First-principles data

Crystal; Space group; expt.; Theory; Result
P₂ScZr; P4/mmm; -; r2SCAN meta-GGA; "crystal density 4.43 g/cm3; cohesive energy per atom 5.75 eV per atom; Fermi-level density of states 0.333 per eV per atom"
rock-salt YP; Fm-3m; volume = 22.69 Å³/atom (diffraction); r2SCAN meta-GGA; average volume per atom 22.9 Å3/atom
HgI₂Li₂Se; Cmc2₁; -; r2SCAN+rVV10; net magnetization 0.00 μB/atom
NbO₁₅P₅; C2; -; r2SCAN meta-GGA; "high-frequency dielectric constant ε∞ 2.83; wavenumber of the softest optical phonon -53 cm-1; maximum phonon frequency ω_max at Γ (with NAC) 1386 cm-1"